Computed values

With PBE0@PBE, we obtain for a (100) slab of orthorhombic Ge5Si (Imm2) (H-capped slab of thickness 6.1 Å) an EA of 2.74 eV.
With DFT (r2SCAN), we obtain for tetragonal Sn3PbSeS3 (P4/mmm) (remark: doubtful: it includes the strain energy of another functional's geometry) an excess enthalpy over a mechanical mixture of Pm-3m Pb4SeS3 and Pm-3m Sn4SeS3 of 7.718 meV/atom.
With LAK, we obtain for cubic Pb4Te3Se (Pm-3m) a calculated band gap of 0.80 eV.
Calculations on a sheet of Sn2PtS3Se3 (Cm) (1 layer) with rVV10 yield a reciprocal of the direction-averaged inverse hole effective mass of 0.419 m₀.
With DFT (r2SCAN), we obtain for Fe3Ni2 (R-3m) a calculated band gap of 0.00 eV.
Calculations on W incorporated on the Ti sublattice (WTi) in delta-titanium hydride (Fm-3m) (on 1 of 16 sublattice sites) with DFT (r2SCAN) yield a mean density of states in a window of roughly ±0.4 eV centred on E_F of 0.437 states/eV per atom.
With DFT (r2SCAN), we obtain for F incorporated on the O sublattice (FO) (next to 2 Ga) in monoclinic InGaO3 (Cm) (on 1 of 18 sublattice sites) a ΔE_sub of 0.17 eV.
With DFT (PBE), we obtain for a (11-20) slab of rhombohedral CdSnTe3 (R3m) (6.6-Å-thick slab) an electron work function of 4.85 eV.
With DFT (PBE), we obtain for the (010) surface of KYAl8 (C2/m) (8.6 Å film) (remark: doubtful: it includes the strain energy of another functional's geometry) a surface energy γ of 0.73 J/m2.
Calculations on a (110) slab of beta-lithium aluminide (6.7-Å-thick slab) with DFT (r2SCAN) (remark: doubtful: it includes the strain energy of another functional's geometry) yield a surface energy γ of 0.81 J/m2.
With DFT (PBEsol), we obtain for a (001) slab of cubic potassium hydride (Fm-3m) (16.8-Å-thick slab) an IP of 3.83 eV.
Calculations on Au incorporated on the Pb sublattice (AuPb) (site 2 of 2) in tetragonal Pb3SnTe4 (P4/mmm) (on 1 of 12 sublattice sites) with PET-OMat-S (machine-learned potential) yield a ΔE_sub of 1.34 eV.
Calculations on a (101) slab of tetragonal RuCuAl4 (P4/mmm) (13.4-Å-thick slab) with DFT (PBE) yield an electron work function of 4.26 eV.
With DFT (PBEsol), we obtain for a (10-10) slab of anti-NiAs-type niobium nitride (10.2-Å-thick slab) an electron work function of 3.73 eV. Experimentally, NbN (phase not stated) has a work function of 3.92 eV.
Calculations on a (110) slab of orthorhombic WCuAl4 (Cmme) (9.0-Å-thick slab) with PET-MAD-S 1.6 (machine-learned potential) yield a surface energy γ of 1.43 J/m2.
Calculations on a (010) slab of monoclinic TaNbO5 (Cm) (7.7-Å-thick slab) with PET-OMat-S (machine-learned potential) yield a surface energy γ of 0.60 J/m2.
Calculations on a neutral Ge-site vacancy (VGe) in beta-germanium nitride (P63/m) (N-rich limit, 28-atom supercell) with SevenNet-l3i5+D3(BJ) (machine-learned potential) yield an E_form of 9.05 eV.
Calculations on the (10-10) surface of hcp Ru (P63/mmc) (14.1 Å film) with PET-OMat-S (machine-learned potential) yield a surface energy γ of 2.83 J/m2.
Calculations on Ti3C2F (P-4m2) with DFT (PBEsol) yield an a of 2.902 Å and a lattice constant c of 8.006 Å.
Calculations on the (100) surface of YIr2Si2 (I4/mmm) (6.0 Å film) with DFT (PBE) (remark: doubtful: it includes the strain energy of another functional's geometry) yield a surface energy γ of 2.03 J/m2.
Calculations on a (11-20) slab of rhombohedral Sn2CGe (R3m) (6.0-Å-thick slab) with DFT (PBEsol) yield an EA of 4.17 eV.
With PET-OMat-S (machine-learned potential), we obtain for neutral antisite Sn on the Ge sublattice (SnGe) (site 2 of 9) in monoclinic SnGe3 (Cm) (Sn-rich limit, 24-atom supercell) an E_form of 0.06 eV.
With PBE0@PBE, we obtain for trigonal GaAl3N4 (P3m1) a calculated band gap of 5.35 eV. Measurements on Al0.75Ga0.25N (alloy, wurtzite, P63mc) find a band gap of 5.25 eV (film, 300 K, deep-UV photoluminescence).
Calculations on a neutral Ag-site vacancy (VAg) (site 2 of 2) in monoclinic silver(II,III) oxide (P21/c) (Ag-rich limit, 28-atom supercell) with PET-MAD-S 1.6 (machine-learned potential) yield an E_form of 2.99 eV.
Calculations on a neutral Au-site vacancy (VAu) in cubic Ni2AuSn (Fm-3m) (pure-element reservoirs, 32-atom supercell) with DFT (PBEsol) yield an E_form of 1.15 eV.
Calculations on a (11-20) slab of trigonal ScGaAlN3 (P3m1) (8.1-Å-thick slab) with HSE03 yield an IP of 5.02 eV.
With vdW-DF-cx, we obtain for a (10-10) slab of hcp nickel (8.5-Å-thick slab) a mean density of states in a window of roughly ±0.2 eV centred on E_F of 1.789 states/eV per atom, a near-E_F spin polarization of -80.22 % and a largest single-site spin moment (m_max) of 0.677 Bohr magnetons.
With DFT (r2SCAN), we obtain for the neutral vacancy (VTi) in hexagonal close-packed titanium (pure-element reservoirs, 36-atom supercell) an E_form of 2.34 eV. As measured, Ti (P63/mmc) has a vacancy formation energy of 1.27 eV.
Calculations on the (010) surface of WMoSi4 (P21/m) (4.5 Å film) with DFT (PBE) yield a mean density of states in a window of roughly ±0.2 eV centred on E_F of 0.630 states/eV per atom.
With DFT (PBE), we obtain for a neutral Ir-site vacancy (VIr) in post-perovskite calcium iridate (supercell size: 30 atoms) (remark: doubtful) a mean density of states in a window of roughly ±0.4 eV centred on E_F of 0.688 states/eV per atom, a net magnetic moment of the simulation cell (spin only) of 0.003 Bohr magnetons, a largest single-site spin moment (m_max) of 0.000 Bohr magnetons and a near-E_F spin polarization of -8.16 %.
Calculations on the (110) surface of chalcopyrite LiInTe2 (I-42d) (11.5 Å film) with SCAN yield a calculated band gap of 1.92 eV. When bulk LiInTe2 (tetragonal, I-42d) is measured, the band gap is 1.5 eV (direct).
With DFT (PBEsol), we obtain for monoclinic Li2Ga2S3O (Pc) an excess enthalpy over a mechanical mixture of Pna21 LiGaO2 and Pna21 LiGaS2 of 25.82 meV/atom.